formula & space group & case & method & remark & result & experimental value \\
\hline
Bi$_{2}$Te$_{3}$ & R$\bar{3}$m & +2.4% biaxial (0001) strain at constant perpendicular cell length & GFN1-xTB (tight binding) & without LO-TO splitting & highest optical phonon frequency at Γ 168 1/cm & unstrained Bi2Te3 (rhombohedral tetradymite-type, R-3m): highest zone-centre phonon 138.7 cm⁻¹ (single crystal, 15 K, polarized Raman) \\
LuPb$_{2}$AsS$_{6}$ & P4/mmm & - & SevenNet-0 (machine-learned potential) & - & lowest ω$_{opt}$(Γ) (< 0 if imaginary) -231.6 1/cm & - \\
InTe & R3m & under an applied pressure of 1.5 GPa & LDA & doubtful: the gap is so narrow that the bands may be crossed or inverted & calculated minimum direct energy gap 0.245 eV & InTe (I4/mcm) at ambient pressure: band gap 0.22 eV (polycrystal, optical absorption) \\
Hg8S5Se3 & P3m1 & - & Stillinger-Weber (force field) & - & volume per atom 26.2 Å^3/atom & - \\
β-NaFeO2-type ZnGeN$_{2}$ & - & +1% isotropic strain within the (001) plane & PBEsol & - & calculated minimum direct energy gap 1.612 eV & unstrained ZnGeN2 (Pna21): band gap 3.2 eV (powder, diffuse reflectance at room temperature) \\
SiO$_{2}$ & Cmce & - & PBEsol & - & volume per atom 17.4 Å^3/atom & SiO2 (P3121): volume 12.58 Å³/atom (diffraction) \\
Ni2GaAs & Pmc21 & -1% biaxial strain in the (001) plane & PBEsol & - & first-shell Ga bond distance (max.) 2.506 Å; out-of-plane strain ε$_{⊥}$ for the (001) orientation 1.153 % & - \\
Ru$_{2}$PtNi & P3m1 & -0.5% isotropic strain within the (0001) plane & r2SCAN & - & volume per atom 13.3 Å^3/atom & - \\